Simulation summary

WTe3O12 (space group P-1), (1-11) surface by r2SCAN (remark: may be polar) -> E_surf 1.2 J/m²
orthorhombic Hf2TiO3N2 (space group No. 36) by r2SCAN -> atomic volume 13 Å^3/atom
monoclinic Pt6Sn5 (space group No. 15) by r2SCAN -> shear elastic modulus 46 GPa, elastic modulus (E) 126 GPa
orthorhombic RbMgPO4 (space group No. 62), no spin by r2SCAN -> theoretical Eg^dir 4.94 eV
tetragonal ordered Mg0.75Zn0.25O (space group No. 139) by r²SCAN+rVV10 -> atomic volume 9 Å^3/atom
tetragonal CdP2 by r2SCAN -> bulk modulus 62 GPa
rhombohedral Ta3Hg2C2 (space group No. 166) by r2SCAN -> atomic volume 15 Å^3/atom
orthorhombic Zr5In7Al5Sn3 (space group No. 22) by LDA -> shear elastic modulus 69 GPa, elastic modulus (E) 169 GPa
(0001) trigonal BiW2Se4Br3 surface (space group No. 149) by r2SCAN -> E_surf 0.0 J/m²
rhombohedral Ca5Cu2Ga2As4S2 (space group No. 160) by r²SCAN+rVV10 -> shear elastic modulus 46 GPa, elastic modulus (E) 113 GPa
(0001) rhombohedral HfSnO3 surface (space group No. 148) by r2SCAN -> ionization energy 5.3 eV
SrEr2Se4 (space group Pnma) by HSE06 (remark: 4f levels left out) -> theoretical Eg^dir 2.16 eV, theoretical band gap in the presence of spin-orbit coupling 2.08 eV
orthorhombic MoGaB (space group No. 63) by r2SCAN -> atomic volume 12 Å^3/atom
tetragonal NiPtGe (space group No. 129) by r2SCAN -> ΔHf -0.4 eV atom⁻¹
ilmenite-type MgSnO3 by r²SCAN+rVV10 -> shear elastic modulus 86 GPa, elastic modulus (E) 220 GPa
pyrite-type NiF2 by r²SCAN+U -> atomic volume 10 Å^3/atom [experiment: NiF2 (P42/mnm): volume = 11.12 Å³/atom (diffraction)]